With PBE, we obtain for orthorhombic Ni3Sb (Pmmn) (+1% uniaxial strain along [001]) an atomic volume of 13.0 A^3/atom. Experiment gives unstrained Ni3Sb (Pmmn) a volume of 13.02 Å³/atom (diffraction).
With GFN1-xTB (tight binding), we obtain for 3C-SiC (F-43m) (-1% biaxial strain in the (001) plane) an atomic volume of 11.1 A^3/atom. Experimentally, unstrained SiC (F-43m) has a volume of 10.35 Å³/atom (diffraction).
With MACE-MPA-0 (machine-learned potential), we obtain for PtPd4CoSi3 (Pm) an atomic volume of 14.1 A^3/atom.
Calculations on orthorhombic HfF2I2 (Cmmm) with SevenNet-l3i5+D3(BJ) (machine-learned potential) yield an atomic volume of 31.1 A^3/atom.
With MACE-MPA-0 (machine-learned potential), we obtain for orthorhombic copper iron tin sulfide (Fmm2) an atomic volume of 20.1 A^3/atom. When Cu2FeSnS4 (P-42m) is measured, the volume is 19.84 Å³/atom (diffraction).
With PBEsol, we obtain for Bi3Sb (Pm) an atomic volume of 33.5 A^3/atom.
Calculations on stannite CZGSe (at 6 GPa) with PET-MAD-S 1.6 (machine-learned potential) yield an atomic volume of 20.2 A^3/atom. In the lab, Cu2ZnGeSe4 (I-42m) at ambient pressure shows a volume of 21.73 Å³/atom (diffraction).
With MACE-MPA-0 (machine-learned potential), we obtain for tetragonal W6RhPt (P4/mmm) (+2% biaxial strain in the (001) plane) an atomic volume of 15.7 A^3/atom.
Calculations on zeta′-Au5Sn with PET-OMat-S (machine-learned potential) yield an atomic volume of 18.9 A^3/atom. Measurements on it find a volume of 17.88 Å³/atom (diffraction).
Calculations on trigonal NiCuAl3 (P3m1) with BLYP yield an atomic volume of 14.9 A^3/atom.
With MACE-MPA-0+D3(BJ) (machine-learned potential), we obtain for monoclinic gallium sesquisulfide an atomic volume of 21.7 A^3/atom. Experiment gives Ga2S3 (Cc) a volume of 21.34 Å³/atom (294 K, diffraction).
With PBE, we obtain for monoclinic TiMoH (Cm) (-1.6% biaxial strain in the (100) plane) an atomic volume of 11.3 A^3/atom.